Computed values

Ag₇Co₃ (C2/m) by PET-OMat-S (machine-learned potential) => bulk modulus 102 GPa
S₆Se₂TiZr₃ (R3̄m) by GGA-PBEsol => bulk modulus 43 GPa
Ag₂MgSe₂SnTe₂ (C2) by r2SCAN meta-GGA => bulk modulus 44 GPa
AlCu₂Nb (P4/mmm) by PET-OMat-S (machine-learned potential) => bulk modulus 147 GPa
CoPd₂Sc₄Zn (R3̄m) by r2SCAN meta-GGA => bulk modulus 110 GPa
La4NiPdSn8 (Cm) by MACE-MPA-0 (machine-learned potential) => bulk modulus 65 GPa
Co₂FeNb₂ (Immm) by SevenNet-l3i5 (machine-learned potential) => bulk modulus 189 GPa
NNb (I4₁md) by rev-vdW-DF2 => bulk modulus 320 GPa; vs experiment: NNb (hexagonal epsilon-NNb, P63/mmc): bulk modulus 373.3 GPa (ceramic, 300 K, ultrasonic interferometry)
BiCa₂O₆Ru (C2/m) by PET-OMat-S (machine-learned potential) => bulk modulus 129 GPa
CInNbTi (P3̄m1) by MACE-MPA-0 (machine-learned potential) => bulk modulus 147 GPa
CoSi₂TaZr (I4̄m2) by SevenNet-l3i5 (machine-learned potential) => bulk modulus 162 GPa
C₆H₁₀Cl₄N₄Sn (P1̄) by rVV10 => bulk modulus 12 GPa